* Tl2Cu2GeS4 (C2): HSE06+D3 computed band gap 1.6 eV
* ordered CsI0.5Br0.5 (No. 225): r2SCAN+rVV10 computed band gap 4.9 eV
* alpha-Na2MoO4: DD-r2SCANH with spin-orbit coupling computed band gap 8.0 eV [experimental value: optical gap = 4.57 eV (absorption edge from [F(R)hv]^2 plot, UV-Vis diffuse reflectance)]
* BaAcAl4 (No. 191): r2SCAN computed band gap 0.0 eV
* Pb3Br7 (No. 12): HSE06 computed band gap 3.0 eV
* Hg2PtCl7 (No. 2): HSE06 computed band gap 1.7 eV
* monoclinic GaAlO3 (C2/m): DD-RSH-CAM with spin-orbit coupling computed band gap 6.9 eV [experimental value: GaAlO3 (alloy, R-3c): band gap = 6.45 eV (film, XPS energy-loss onset)]
* LiSnBr3 (No. 161): DD-RSH-CAM with spin-orbit coupling computed band gap 4.5 eV
* MgPoO3 (No. 148): HSE06 computed band gap 3.3 eV
* Dy5Pd2In (No. 123): r2SCAN (remark: 4f levels left out) computed band gap 0.0 eV
* Zr2CoAg2 (No. 139): LDA computed band gap 0.0 eV
* Fe8Be4Si4H (No. 6), no spin: r2SCAN computed band gap 0.0 eV
* AgMg2InTe4 (I-42m): G0W0 with spin-orbit coupling computed band gap 2.2 eV
* Tm3Y2Pd2Tl (No. 121): r2SCAN (remark: 4f levels left out) computed band gap 0.0 eV
* BaZrTeO6 (No. 149): DD-r2SCANH with spin-orbit coupling computed band gap 5.9 eV
* Cd2Nb2O7 (Fd-3m): HSE06 computed band gap 3.6 eV